DFT results

We ran PET-OMAD-S (machine-learned potential) on TiTaSi2 (P-6m2) (shear strain of +1.12% between the [11-20] and [0001] directions) and found that its E_strained − E_unstrained is 0.896 meV per atom and its shear stress is 1.687 GPa.

We ran PBEsol on ordered Mg0.5Zn0.25Hg0.25S0.25Te0.75 (Pmm2) and found that its m_e* is 0.11 mₑ.

We ran PBEsol0 on Li2CuCl3 (P-3m1) and found that its computed energy gap is 5.15 eV.

We ran PBEsol on HfZr3O8 (Pmm2) (-3% biaxial strain in the (001) plane, other dimensions held) and found that its mean nearest-neighbor separation is 2.046 Å, its smallest first-neighbour distance of oxygen is 2.037 Å and its largest O–ligand distance in the first coordination shell is 2.593 Å.

When Ti2HfMoC4 (P2/m) (+3.6% strain along the [001] axis, no transverse cell relaxation) is calculated with PBE, the computed energy gap is 0.00 eV.

We ran r2SCAN on In3NP2 (Pm) and found that its smallest first-neighbour distance of indium is 2.187 Å and its largest In–ligand distance in the first coordination shell is 2.602 Å.

When ordered Ta1.5Nb1.5C2 (P3m1) is calculated with MACE-MPA-0 (machine-learned potential), the E_form is -0.60 eV/atom.

We ran HSE06@PBE on beta-Y2Si2O7 (C2/m) (+1.6% uniaxial strain along [001]) and found that its computed direct band gap is 6.611 eV.

When monoclinic HfO2 (P21/c) (-2% biaxial strain in the (001) plane) is calculated with PBE, the average in-plane normal stress (+ tensile, − compressive) is -8.414 GPa.

We ran LDA on Na3LiS4 (P-3m1) and found that its m_e* is 0.60 mₑ.

When Ga3PAs2 (P63mc) is calculated with GFN1-xTB (tight binding), the atomic volume is 23.5 Å³/atom.

We ran PBEsol on Ti3Mo5 (C2/m) and found that its atomic volume is 15.3 Å³/atom.

We ran rev-vdW-DF2 on B1 ZrN (uniaxially strained by +0.75% along [001]) and found that its atomic volume is 12.2 Å³/atom. In the lab, unstrained ZrN (Fm-3m) shows a volume of 11.99 Å³/atom (diffraction).

When LuFe2O4 (R-3m) (spin-paired calculation) is calculated with r2SCAN (remark: doubtful: it includes the strain energy of another functional's geometry), the total energy with respect to the ferromagnetically initialised solution is 1707 meV per Fe atom.

We ran MACE-MPA-0 (machine-learned potential) on wurtzite CdTe (remark: without LO-TO splitting) and found that its top zone-centre optical mode is 131 cm^-1. Experiment gives CdTe (F-43m) a highest zone-centre phonon of 141 cm⁻¹ (Raman scattering).

We ran PBE+U on PtFe3Mn4O12 (P-1) and found that its net magnetic moment μ is 0.10 μ_B/atom.

We ran PBE on ZrNbMn (Imma) (+1.6% uniaxial strain along [001]) and found that its unit-cell edge length a is 5.262 Å, its b-axis lattice constant is 5.490 Å, its cell parameter along the c axis is 7.206 Å, its density ρ is 7.629 g/cm3, its mean nearest-neighbor separation is 2.729 Å and its smallest first-neighbour distance of niobium is 2.619 Å.

We ran r2SCAN+D3(BJ) on alpha-SnO (P4/nmm) (remark: doubtful: so small a gap may close between the k-points) and found that its computed energy gap is 0.08 eV. Measurements on it find a band gap of 0.7 eV (indirect, optical absorption).

When Dy2IrNi (Fm-3m) is calculated with r2SCAN, the computed energy gap is 0.00 eV.

When CuAl (Pm-3m) is calculated with PBEsol, the DOS near E_F (about ±0.2 eV) is 0.322 states/eV per atom and the mean Fermi velocity ⟨v_F⟩ is 8.945 10⁵ m/s.

When InPO3 (R3m) (uniaxially strained by -1.5% along [11-20]) is calculated with rev-vdW-DF2, the cell parameter along the c axis is 6.824 Å, the density ρ is 5.440 g/cm3, the mean nearest-neighbor separation is 1.682 Å, the smallest first-neighbour distance of phosphorus is 1.543 Å, the largest P–ligand distance in the first coordination shell is 1.544 Å and the avg. transverse strain ε_T is 0.381 %.

When Ca2TiSnO6 (Fm-3m) is calculated with AM05 (remark: doubtful), the m_e* is 1.89 mₑ.

When cubic BaPbO3 (Pm-3m) is calculated with PET-OMat-S (machine-learned potential), the atomic volume is 16.5 Å³/atom. Experiment gives BaPbO3 (C2/m) a volume of 15.47 Å³/atom (diffraction).

We ran MACE-MPA-0 (machine-learned potential) on CrAu4 (I4/m) (+1% uniaxial strain along [100]) and found that its atomic volume is 17.6 Å³/atom.

We ran PBE on NaBiNb2O6 (P4mm) and found that its DOS near E_F (about ±0.2 eV) is 0.441 states/eV per atom.

When La2YScO6 (Amm2) (at 10 GPa) is calculated with HSE06, the computed direct band gap is 5.188 eV.

We ran LDA on Tl2ClBr (P4mm) and found that its atomic volume is 26.5 Å³/atom.

When YScAuGa (P-42m) is calculated with PET-OMAD-S (machine-learned potential), the E_form is -0.72 eV/atom.

We ran r2SCAN on Cs2TiCl6 (Fm-3m) (at 4 GPa) and found that its m_e* is 2.21 mₑ.

We ran rev-vdW-DF2 on ordered W0.5Mo0.5S0.25Te1.75 (Cm) and found that its E_form is -0.24 eV/atom.

When rock salt NbC (Fm-3m) (at the lattice parameters of NbN) is calculated with PBEsol, the DOS near E_F (about ±0.2 eV) is 0.340 states/eV per atom and the mean Fermi velocity ⟨v_F⟩ is 8.521 10⁵ m/s.

We ran HSE06 on hexagonal Gd2O3 (P-3m1) (-1% biaxial strain in the (0001) plane) and found that its net magnetic moment μ is 2.80 μ_B/atom.